Computed values

At the PBE+SOC level, Heusler LiPd2Ge (#225) shows a density of states within about 0.2 eV of the Fermi energy of 0.428 states/eV per atom and an average Fermi velocity of 7.411 10⁵ m/s.

According to DFT-r2SCAN, Heusler TiNi2Sn has a density of states within about 0.2 eV of the Fermi energy of 0.611 states/eV per atom and an average Fermi velocity of 3.318 10⁵ m/s.

According to DFT-PBE, 4H hexagonal elemental silver (started as P63/mmc) has a density of states within about 0.2 eV of the Fermi energy of 0.283 states/eV per atom.

At the vdW-DF-cx level, gray antimony (Sb) (-2% biaxial strain in the (0001) plane) (remark: doubtful: the k-mesh, or the interpolation on it, may be too coarse) shows a density of states within about 0.2 eV of the Fermi energy of 0.124 states/eV per atom.

At the DFT-r2SCAN level, LaC2 (I4/mmm) (on the lattice of CaC2) shows a density of states within about 0.2 eV of the Fermi energy of 0.294 states/eV per atom and an average Fermi velocity of 8.053 10⁵ m/s.

At the optB86b-vdW level, bcc barium metal (-1.2% uniaxial strain along [111]) shows a density of states within about 0.2 eV of the Fermi energy of 1.233 states/eV per atom, an average Fermi velocity of 4.039 10⁵ m/s, a total energy per atom referenced to zero strain of 0.766 meV atom⁻¹ and a tension-positive uniaxial stress of -0.296 GPa.

At the DFT-PBEsol level, ScAu2Al (#225) (on the lattice of ScAu2In) shows a density of states within about 0.2 eV of the Fermi energy of 0.473 states/eV per atom and an average Fermi velocity of 6.995 10⁵ m/s.

At the DFT-r2SCAN level, alpha-magnesium metal shows a density of states within about 0.2 eV of the Fermi energy of 0.336 states/eV per atom, an average Fermi velocity of 10.10 10⁵ m/s, a Voigt–Reuss–Hill shear modulus of 22.51 GPa, a Hill-averaged Young's modulus of 56.80 GPa, an elastic constant C11 of 70.01 GPa and an elastic constant C12 of 28.11 GPa. As measured, it has a shear modulus of 17.3 GPa (hcp, polycrystal), a Young's modulus of 45 GPa (soft), a C11 of 59.7 GPa (hcp, single crystal, 298 K) and a C12 of 24.9 GPa (single crystal).

According to PBE+D3, boron phosphide (#194) has a density of states within about 0.2 eV of the Fermi energy of 0.258 states/eV per atom, an average Fermi velocity of 10.54 10⁵ m/s and an E − EWZ of 1199 meV atom⁻¹.

At the DFT-PBEsol level, TaGa3 (#139) (+2.4% biaxial strain in the (001) plane) shows a density of states within about 0.2 eV of the Fermi energy of 0.236 states/eV per atom, an average Fermi velocity of 3.655 10⁵ m/s, a polarization-averaged intraband plasma energy of 2.775 eV, a basal-plane Drude plasma energy ħω_p of 2.892 eV, a Drude plasma energy ħω_p along the c axis of 2.527 eV and a directionally averaged resistivity–mean free path product of 32.71 10⁻¹⁶ Ω m².

According to optB88-vdW, YAu2Sn (#225) has a density of states within about 0.2 eV of the Fermi energy of 0.354 states/eV per atom and an average Fermi velocity of 9.615 10⁵ m/s.

According to DFT-r2SCAN, CsCl-type ScRu has a density of states within about 0.2 eV of the Fermi energy of 0.844 states/eV per atom and an average Fermi velocity of 5.655 10⁵ m/s.

According to DFT-PBEsol, copper (#225) has a density of states within about 0.2 eV of the Fermi energy of 0.299 states/eV per atom, an average Fermi velocity of 10.87 10⁵ m/s, a polarization-averaged intraband plasma energy of 9.086 eV and a directionally averaged resistivity–mean free path product of 6.511 10⁻¹⁶ Ω m². When Cu (Fm-3m) is measured, the plasma energy is 8.88 eV (Drude fit to measured dielectric function).

At the SCAN level, palladium(II) selenide (#131) shows a density of states within about 0.2 eV of the Fermi energy of 0.167 states/eV per atom and an average Fermi velocity of 2.599 10⁵ m/s.

According to DFT (LDA), VW3N4 (#187) has a density of states within about 0.2 eV of the Fermi energy of 0.423 states/eV per atom.

According to DFT-PBEsol, BaB2H2 (P-3m1) has a density of states within about 0.2 eV of the Fermi energy of 0.063 states/eV per atom.

At the DFT-PBE level, CuAu-type NaBi shows a density of states within about 0.2 eV of the Fermi energy of 0.382 states/eV per atom and an average Fermi velocity of 10.50 10⁵ m/s.

At the DFT-PBEsol level, CsN2 (#139) (on the lattice of CsO2) shows a density of states within about 0.2 eV of the Fermi energy of 0.563 states/eV per atom, an average Fermi velocity of 4.203 10⁵ m/s, a polarization-averaged intraband plasma energy of 3.829 eV, a basal-plane Drude plasma energy ħω_p of 3.385 eV, a Drude plasma energy ħω_p along the c axis of 4.588 eV and a directionally averaged resistivity–mean free path product of 16.59 10⁻¹⁶ Ω m².

According to DFT-PBE, dibarium nitride (#166) (+2.4% biaxial strain in the (0001) plane, other dimensions held) has a density of states within about 0.2 eV of the Fermi energy of 0.579 states/eV per atom and an average Fermi velocity of 2.889 10⁵ m/s.

At the optB88-vdW level, B2 HfRu shows a density of states within about 0.2 eV of the Fermi energy of 0.230 states/eV per atom and an average Fermi velocity of 6.030 10⁵ m/s.

According to rSCAN, B2 LaAg has a density of states within about 0.2 eV of the Fermi energy of 0.869 states/eV per atom and an average Fermi velocity of 5.222 10⁵ m/s.

According to DFT-PBEsol, Lu (P63/mmc) has a density of states within about 0.2 eV of the Fermi energy of 1.633 states/eV per atom, an average Fermi velocity of 3.161 10⁵ m/s, a Voigt–Reuss–Hill shear modulus of 35.48 GPa, a Hill-averaged Young's modulus of 86.40 GPa, an elastic constant C11 of 99.53 GPa and an elastic constant C12 of 30.14 GPa. In experiments on Lu (P63/mmc), the shear modulus is 27.2 GPa (hcp, 300 K), the Young's modulus is 68.6 GPa (hcp, 300 K), the C11 is 88.96 GPa (hcp, single crystal, 147.4 K) and the C12 is 32 GPa (single crystal, ultrasonic).

According to revPBE, NbIr3 (Pm-3m) (on the lattice of HfIr3) has a density of states within about 0.2 eV of the Fermi energy of 0.435 states/eV per atom and an average Fermi velocity of 5.664 10⁵ m/s.

According to DFT-r2SCAN, WMo2 (#139) (on the lattice of TiMo2) has a density of states within about 0.2 eV of the Fermi energy of 0.521 states/eV per atom, an average Fermi velocity of 7.482 10⁵ m/s, a polarization-averaged intraband plasma energy of 7.925 eV, a basal-plane Drude plasma energy ħω_p of 7.944 eV, a Drude plasma energy ħω_p along the c axis of 7.887 eV and a directionally averaged resistivity–mean free path product of 7.155 10⁻¹⁶ Ω m².

At the DFT-PBEsol level, delta-tungsten mononitride shows a density of states within about 0.2 eV of the Fermi energy of 0.500 states/eV per atom, an average Fermi velocity of 7.217 10⁵ m/s, a polarization-averaged intraband plasma energy of 8.533 eV, a basal-plane Drude plasma energy ħω_p of 8.298 eV, a Drude plasma energy ħω_p along the c axis of 8.983 eV and a directionally averaged resistivity–mean free path product of 5.192 10⁻¹⁶ Ω m².

According to DFT-PBEsol, SbAl3As4 (#215) has a density of states within about 0.2 eV of the Fermi energy of 0.271 states/eV per atom.

According to r²SCAN+SOC, TiTa2NbN4 (#119) (on the lattice of TiTa2NbC4) has a density of states within about 0.2 eV of the Fermi energy of 0.478 states/eV per atom.

At the DFT (LDA) level, α-gallium shows a density of states within about 0.2 eV of the Fermi energy of 0.214 states/eV per atom and an average Fermi velocity of 7.972 10⁵ m/s.

According to DFT (LDA), breithauptite (nickel antimonide) (#194) has a density of states within about 0.2 eV of the Fermi energy of 0.473 states/eV per atom and an average Fermi velocity of 6.431 10⁵ m/s.

At the DFT-PBEsol level, VNb (#221) (on the lattice of VMn) shows a density of states within about 0.2 eV of the Fermi energy of 1.116 states/eV per atom.

According to DFT-PBEsol, ScCu2Si2 (#139) has a density of states within about 0.2 eV of the Fermi energy of 0.228 states/eV per atom, a Voigt–Reuss–Hill shear modulus of 72.63 GPa, a Hill-averaged Young's modulus of 184.5 GPa, an elastic constant C11 of 204.2 GPa, an elastic constant C12 of 80.24 GPa and an elastic constant C13 of 99.27 GPa.

According to DFT (LDA), NiAs-type titanium(II) sulfide has a density of states within about 0.2 eV of the Fermi energy of 0.566 states/eV per atom and an average Fermi velocity of 2.814 10⁵ m/s.